{"formula": "Sc5Pt4Li", "sg": "P4/mmm", "xc": "DFT-PBEsol", "computed band gap [eV]": 0.0}
{"formula": "orthorhombic CdTlKSiS4", "sg": "I222, #23", "xc": "DFT (r2SCAN)", "volume [Å³ per atom]": 24}
{"formula": "hexagonal titanium aluminum tin carbide Ti4AlSnC2", "sg": "P-6m2, #187", "xc": "rVV10", "volume [Å³ per atom]": 15}
{"formula": "triclinic C26H17F2NO4", "sg": "P-1, #2", "case": "4 GPa", "xc": "rVV10", "lattice constant a [Å]": 8.628, "lattice constant b [Å]": 8.965, "lattice constant c [Å]": 11.52, "density [g/cm³]": 1.796, "mean distance to the nearest neighbour [Å]": 1.173, "shortest distance from O to its first shell of neighbours [Å]": 1.220, "expt.": "C26H17F2NO4 (P-1): a = 9.309, b = 9.593, c = 12.074 Å (single crystal, 173 K, single-crystal X-ray diffraction, on the paper's own axes)"}
{"formula": "orthorhombic titanium gallium nitride Ti3GaN", "sg": "Cmcm, #63", "xc": "DFT-PBEsol", "formation energy [eV per atom]": -1.2}
{"formula": "trigonal TiZr2S2Se4", "sg": "P3m1, #156", "case": "(0001) biaxial strain, ε = -1%", "xc": "r2SCAN+D3(BJ)", "strain normal to the (0001) plane [%]": 0.464}
{"formula": "grumiplucite (HgBi2S4)", "sg": "C2/m", "xc": "RS-DDH", "computed smallest direct gap [eV]": 1.750, "expt.": "band gap = 1.41 eV (powder, diffuse reflectance)"}
{"formula": "orthorhombic CaCsClBr2", "sg": "Cmcm, #63", "xc": "DFT (r2SCAN)", "mean electron effective mass [electron masses]": 0.70}
{"formula": "hexagonal ZrSiC2", "sg": "P6_3mc, #186", "xc": "DFT (r2SCAN)", "density [g/cm³]": 4.444, "mean distance to the nearest neighbour [Å]": 1.954, "lattice constant a [Å]": 3.374, "lattice constant c [Å]": 10.87, "mean distance from the Zr site to its 4 nearest neighbours [Å]": 2.144}
{"formula": "monoclinic C2HgN2Se2", "sg": "P2_1/c, #14", "case": "ε_[010] = -2%, uniaxial", "xc": "HSE06+D3", "computed band gap [eV]": 3.2}
{"formula": "tetragonal In3B2Sb5", "sg": "I-4m2, #119", "xc": "MVS", "density of states within about 0.2 eV of the Fermi level [states/eV per atom]": 0.045}
{"formula": "hexagonal silver mercury aluminum oxide AgHgAl2O4", "sg": "P-6m2, #187", "xc": "DFT (LDA)", "density of states within about 0.2 eV of the Fermi level [states/eV per atom]": 0.416}